Computed values

According to DFT-LDA, a (11-20)-oriented surface of rhombohedral AsGaInP (R3m, No. 160) (4.1-Å-thick slab) has a calculated bandgap of 1.65 eV.
At the DFT (PBE) level, a (10-10)-oriented surface of hexagonal GaInO3 (11.4-Å-thick slab) (remark: doubtful: it includes the strain energy of another functional's geometry) shows a specific surface energy of 0.93 J m-2.
At the DFT (PBE) level, CuPt-ordered AsGa2Sb (R3m, No. 160) (remark: doubtful: it includes the strain energy of another functional's geometry) shows a formation energy of -0.22 eV per atom.
At the DFT (PBEsol) level, GeSb2Se4 (R-3m) shows a lowest optical phonon frequency at Γ (imaginary shown as negative) of 40.95 cm⁻¹.
According to LAK, a (001)-oriented surface of scheelite-type AsBiO4 (8.7-Å-thick slab) has a valence band maximum below the vacuum level of 7.62 eV.
At the RPBE+D3 level, a (11-20)-oriented surface of trigonal AlGaInP3 (P3m1, No. 156) (8.0-Å-thick slab) (remark: doubtful: it includes the strain energy of another functional's geometry) shows a specific surface energy of 0.83 J m-2.
According to SevenNet-l3i5 (machine-learned potential), a (010)-oriented surface of orthorhombic NiPtSn2 (Pnnm, No. 58) (7.1-Å-thick slab) has a specific surface energy of 0.75 J m-2.
According to DFT (PBEsol), monoclinic Al2GaLi3O6 (C2/m, No. 12) has an a of 4.924 Å, a cell parameter along the b axis of 8.528 Å, a lattice constant c of 5.034 Å, a D_calc of 3.998 g/cm^3, an average nearest-neighbor distance ⟨d_NN⟩ of 1.967 Å and a conventional unit-cell parameter β of 109.0 degrees.
According to DFT (PBEsol), a substitutional fluorine impurity at the oxygen site in stishovite (O2Si) (1 in every 16 substituted) has an a of 4.251 Å, a lattice constant c of 2.713 Å, a doped-site bond distance d_avg, averaged over the 3 nearest neighbours of 1.967 Å and a relative change in volume per atom of 4.523 %.
At the DFT (PBEsol) level, Mg3InPt4Zn4 (Pmm2) shows a D_calc of 10.59 g/cm^3, an average nearest-neighbor distance ⟨d_NN⟩ of 2.654 Å, an a of 4.960 Å, a cell parameter along the b axis of 5.466 Å, a lattice constant c of 7.111 Å and an average distance between Mg and its 16 nearest neighbours of 3.053 Å.
At the DFT (r2SCAN) level, a substitutional silicon impurity at the nitrogen site in trigonal In3NP2 (P3m1, No. 156) (1 in every 4 substituted) shows an a of 4.021 Å, a lattice constant c of 9.912 Å, a doped-site bond distance d_avg, averaged over the 4 nearest neighbours of 2.577 Å and a relative change in volume per atom of 4.275 %.
According to optB88-vdW, a neutral W-on-Te antisite (next to 3 W) in NbWSe2Te2 (P3m1) (24-atom cell, from the pure elements) (remark: doubtful: it includes the strain energy of another functional's geometry) has an energy of formation of 3.94 eV.
At the DFT (r2SCAN) level, wurtzite MgO shows a calculated maximum gap around the Fermi energy of 4.221 eV and a calculated HOMO-LUMO energy gap ΔE_HL of 4.221 eV. As measured, MgO (magnesia, Fm-3m) has a band gap of 7.8 eV.
At the DFT (r2SCAN) level, a substitutional hafnium impurity in α-Zr (P6_3/mmc, No. 194) (Hf doping level: 6.25%) shows an a of 3.239 Å, a lattice constant c of 5.155 Å, a doped-site bond distance d_avg, averaged over the 12 nearest neighbours of 3.202 Å and a relative change in volume per atom of -0.346 %.
According to DFT-LDA, a (001) surface slab of InP (~14 Å thick) has a work function φ of 4.95 eV.
At the DFT (PBEsol) level, a substitutional zirconium impurity at the lanthanum site (site 3 of 3) in rhombohedral La3O6Sc (R3, No. 146) (1 in every 9 substituted) shows an a of 5.887 Å, a lattice constant c of 16.89 Å, a doped-site bond distance d_avg, averaged over the 6 nearest neighbours of 2.189 Å and a relative change in volume per atom of -1.550 %.
At the DFT (PBEsol) level, orthorhombic AsP2V3 (Cmcm, No. 63) shows a D_calc of 5.900 g/cm^3, an average nearest-neighbor distance ⟨d_NN⟩ of 2.387 Å, an a of 9.468 Å, a cell parameter along the b axis of 5.449 Å, a lattice constant c of 6.322 Å and an average distance between P and its 6 nearest neighbours of 2.390 Å.
According to DFT-LDA, Se substituting for Te in SnSiTe (P4/nmm) (1 in 8) (remark: doubtful: it includes the strain energy of another functional's geometry) has a substitution energy E_sub of -0.33 eV.
At the SevenNet-0 (machine-learned potential) level, the (11-20) surface of Co3Ge2 (P-6m2) (7.9 Å film) shows a specific surface energy of 1.20 J m-2.
At the DFT (PBEsol) level, a neutral tantalum vacancy in trigonal CN2Ta6 (P312, No. 149) (27 atoms/cell) shows a mean outward relaxation of the nearest neighbours around the defect of 0.012 Å and a max. displacement of host atoms of 0.153 Å.
At the WC level, the (001) surface of rock-salt InN (Fm-3m) (9.3 Å film) (remark: doubtful: it includes the strain energy of another functional's geometry) shows a specific surface energy of 0.93 J m-2.
According to PBE+D3(BJ), a two-dimensional (2D) nanosheet of hexagonal S2W (P6_3/mmc, No. 194) (2-layer slab) has a calculated lowest direct bandgap of 1.887 eV. Experiment gives bulk S2W (P63/mmc) a smallest direct gap of 1.97 eV (spectroscopic ellipsometry).
According to PBE0, rhombohedral AgO3Sb (R-3c, No. 167) has a calculated bandgap of 1.27 eV. Experiment gives AgO3Sb (phase not stated) a band gap of 2.58 eV.
According to DFT (PBE), a (111)-oriented surface of fcc Cu (10.3-Å-thick slab) has a work function φ of 4.87 eV. Measurements on the (111) surface of Cu (Fm-3m) find a work function of 4.85 eV ((111) face).